First-principles data

When LaSi3 [Pm-3m] is calculated with DFT-r2SCAN, the Debye temperature from elastic constants is 397.1 K.
When LaFCl2 [P6_3/mmc] (biaxially strained by +0.8% in the (0001) plane) is calculated with rev-vdW-DF2, the cell volume per atom is 24.2 Å^3/atom.
We ran r2SCAN+D3(BJ) on C2Cl4N3P [Cmcm] (at 6 GPa) and found that its calculated energy gap is 3.57 eV.
When Zn3Se2Te [P31m] is calculated with DFT-PBEsol, the calculated min. direct gap is 0.848 eV.
When Pb2NbO4 [I4/mmm] (on the lattice of Ba2NbO4) is calculated with DFT-r2SCAN, the D(E) averaged from about 0.2 eV below to about 0.2 eV above EF is 0.430 states/eV per atom.
When In2SnF6 [C2/m] is calculated with WC, the cell volume per atom is 18.2 Å^3/atom.
When ordered CdAlSi0.5Ge0.5O4F [C2] (uniaxial strain ∥ [010]: -2.4%) is calculated with HSE06+BSE, the refractive index at λ = 589 nm from the Bethe–Salpeter equation is 1.855.
When Na2SiMoN4 [I-4] is calculated with DFT-PBEsol, the average electron effective mass is 1.51 mₑ.
When ordered Zn0.5Hg0.5Te [P2_1/m] is calculated with r2SCAN+rVV10, the ΔHf is -0.25 eV per atom.
We ran rev-vdW-DF2 on HgSbAs [P3m1] and found that its cell volume per atom is 26.6 Å^3/atom.
We ran DFT-PBEsol on CaZnBiSb [I4/mmm] (biaxially strained by -0.5% in the (100) plane) and found that its cell volume per atom is 25.4 Å^3/atom.
We ran DFT-HSE06 on MnOs4Co2Pd [I4/mmm] (remark: doubtful: the cell isn't fully relaxed) and found that its calculated energy gap is 0.00 eV.
When BaPb3S4 [Cmmm] is calculated with DFT-PBEsol (remark: doubtful), the hole effective mass (harmonic mean over directions) is 0.138 mₑ.
We ran PET-OMat-S (machine-learned potential) on ordered LiIn0.5Ga0.5Te2 [I-42m] and found that its cell volume per atom is 32.1 Å^3/atom.
When HgCN2 [P2_1/c] (pressurized to 4 GPa) is calculated with rev-vdW-DF2, the cell volume per atom is 13.9 Å^3/atom. Experimentally, HgCN2 (P21/c) at ambient pressure has a volume of 15.25 Å³/atom (diffraction).
We ran PET-OMAD-S+D3(BJ) (machine-learned potential) on In6Se5S [P3m1] and found that its lowest zone-centre optic mode frequency (negative when imaginary) is 19.11 cm⁻¹.
When ordered Mg0.5Hg0.25Zn0.25S [Cm] (+3% biaxial strain in (010), no Poisson relaxation) is calculated with DFT-PBEsol, the strong-absorption onset (α = 10 μm⁻¹) is 2.472 eV, the optical reflectance for 589 nm light is 21.95 %, the optical constant n at 589 nm is 2.707, the optical constant k at λ = 589 nm is 0.363, the optical constant n at 193 nm is 2.227 and the optical constant k at λ = 193 nm is 1.444.
When Hf3Pd2Sn3 [P-62m] is calculated with PET-MAD-S 1.6 (machine-learned potential), the ΔHf is -0.52 eV per atom.
We ran r2SCAN+rVV10 on GeAs2Te4 [R-3m] (uniaxial strain ∥ [11-20]: +1%) and found that its cell volume per atom is 27.9 Å^3/atom.
We ran DFT (LDA) on Cs2CuCl3Br [I4mm] and found that its D(E) averaged from about 0.2 eV below to about 0.2 eV above EF is 0.502 states/eV per atom.
We ran vdW-DF-cx on TiAg2Al5 [I4/mmm] and found that its ΔHf is -0.22 eV per atom.
When NaBaVF6 [P312] (+1% biaxial strain in (0001), no Poisson relaxation) is calculated with DFT-HSE06, the mean distance to the closest neighbouring atom is 2.069 angstrom, the minimum first-shell distance around F is 1.955 angstrom and the maximum distance from F to its first-shell neighbors is 1.955 angstrom.
When ordered Mg0.2Cd0.8S0.6Se0.4 [R3m] is calculated with DFT-HSE06, the calculated energy gap is 1.94 eV.
We ran PET-OMat-S (machine-learned potential) on RuRhCo6 [Pmm2] (biaxially strained by +2% in the (001) plane) and found that its E_strain is 10.49 meV/atom and its average of the two in-plane principal stresses (tension taken as positive) is 6.944 GPa.